Simulation summary

At the r²SCAN-L level, Hf2Mo3N4 [P-3m1] shows an atomic volume of 11.6 Å³/atom.
At the PET-MAD-S 1.6 (machine-learned potential) level, Nb15Co [Cmmm] (under uniaxial strain of +1.6% in the [010] direction) shows an atomic volume of 17.7 Å³/atom.
According to vdW-DF-cx, hexagonal close-packed Ru has an atomic volume of 13.4 Å³/atom. Measurements on it find a volume of 13.55 Å³/atom (diffraction).
At the r²SCAN+SOC level, Nb8Pd [Fmmm] shows an atomic volume of 17.6 Å³/atom.